Computed values

GFN1-xTB (tight binding) predicts that the gallium aluminum arsenide GaAl2As3 (P3m1, trigonal) has a volume of 22.4 Å^3/atom.
DFT-PBE gives the rhodium nickel aluminum phosphide Rh3Ni2Al2P (Pbam, orthorhombic) a volume of 12.9 Å^3/atom.
PET-OMat-S (machine-learned potential) gives C5 Ge4 Si5 (Cm, monoclinic) (uniaxial [100] strain of -2.4%) a volume of 13.8 Å^3/atom.
PBE+D3(BJ) predicts that the tungsten molybdenum selenide WMoSe4 (P-6m2, hexagonal) ((0001) plane strained biaxially by -0.8%) has a volume of 19.6 Å^3/atom.
DFT (LDA) predicts that the indium aluminum oxide InAl3O6 (C2/m, monoclinic) has a volume of 10.5 Å^3/atom.
MACE-MPA-0 (machine-learned potential) predicts that SnGeO4 (F-43m) has a volume of 25.5 Å^3/atom.
PET-MAD-S 1.6 (machine-learned potential) gives the calcium magnesium antimonide CaMg2Sb2 (P-3m1, trigonal) a volume of 28.4 Å^3/atom. Experiment gives CaMg2Sb2 (P-3m1) a volume of 28.51 Å³/atom (diffraction).
DFT-PBEsol gives the ruthenium nickel silicide RuNiSi4 (R-3m, rhombohedral) a volume of 13.9 Å^3/atom.